How well do first-principles methods describe δ-GaSe?

### Lattice constant a
| source | value | notes |
|---|---|---|
| experiment | 3.755 Å | δ, single crystal, X-ray diffraction |
| r²SCAN+D3(BJ) | 3.755 Å | calculated |
| PBE+D3(BJ) | 3.773 Å | calculated |
| rev-vdW-DF2 | 3.791 Å | calculated |
| HSE06+D3 | 3.76 Å | calculated |

### Volume
| source | value | notes |
|---|---|---|
| experiment | 24.41 Å³/atom | diffraction |
| HSE06+D3 | 23.69 Å³/atom | calculated |
| PET-OMat-S+D3(BJ) (machine-learned potential) | 24.54 Å³/atom | calculated |
| SevenNet-l3i5+D3(BJ) (machine-learned potential) | 24.56 Å³/atom | calculated |
| PBE+D3(BJ) | 24.5 Å³/atom | calculated |
| PBE+D4 | 24.14 Å³/atom | calculated |
| rev-vdW-DF2 | 24.96 Å³/atom | calculated |
| PET-OMAD-S+D3(BJ) (machine-learned potential) | 22.88 Å³/atom | calculated |
| RPBE+D3 | 25.46 Å³/atom | calculated |
| r²SCAN+rVV10 | 24.55 Å³/atom | calculated |
| r²SCAN+D3 | 24.56 Å³/atom | calculated |
| CHGNet 0.3.0+D3(BJ) (machine-learned potential) | 23.83 Å³/atom | calculated |
| LDA | 23.75 Å³/atom | calculated |
| PBEsol+D3(BJ) | 23.18 Å³/atom | calculated |
| rVV10 | 25.69 Å³/atom | calculated |

### Lattice constant c
| source | value | notes |
|---|---|---|
| experiment | 31.99 Å | δ, single crystal, X-ray diffraction |
| PBE+D3(BJ) | 31.82 Å | calculated |
| HSE06+D3 | 32.71 Å | calculated |
| rev-vdW-DF2 | 32.08 Å | calculated |
| r²SCAN+D3(BJ) | 32.08 Å | calculated |